DFT results

DFT (PBE) predicts that α-CdSO4 (Pmn21) has a calculated band gap Eg of 3.35 eV.
When LaSb (Fm-3m) is measured, the band gap is 0 eV (NaCl type, a metal, no gap). WC+SOC predicts that NaCl-type lanthanum antimonide has a calculated band gap Eg of 0.00 eV.
In experiments on CoPt (phase not stated), the band gap is 0 eV (metallic, no gap). r2SCAN+rVV10 gives cubic CoPt (Pm-3m) a calculated band gap Eg of 0.00 eV.
rSCAN predicts that tetragonal Sn2SbNbO6 (P4/mmm) has a calculated band gap Eg of 0.00 eV.
When Mo0.25W0.75S2 (alloy, P63/mmc) is measured, the band gap is 2.27 eV (1 layer, 300 K, scanning tunnelling spectroscopy). PBE+D3(BJ) gives hexagonal W3MoS8 (P-6m2) (under biaxial strain of +4.5% in the (0001) plane, other dimensions fixed) a calculated band gap Eg of 0.20 eV.
DFT-LDA predicts that trigonal TaNb3V2N6 (P3m1) has a calculated band gap Eg of 0.00 eV.
HSE06 hybrid DFT gives monoclinic TaNbO5 (Pm) a calculated band gap Eg of 3.01 eV.
Experimentally, SiC (P63mc) has a band gap of 3.0 eV (6H, 300 K). AM05 predicts that 6H-silicon carbide has a calculated band gap Eg of 1.91 eV.
revPBE gives tetragonal PTO (P4mm) a calculated band gap Eg of 2.05 eV.
HSE06@PBE gives In2Al8P5Sb5 (Cm) a calculated band gap Eg of 1.10 eV.
DFT (PBEsol) gives trigonal Bi2InGaO6 (P-3m1) a calculated band gap Eg of 0.00 eV.
In the lab, LaMg (Pm-3m) shows a band gap of 0 eV (a metal, no gap). revPBE predicts that CsCl-type LaMg has a calculated band gap Eg of 0.00 eV.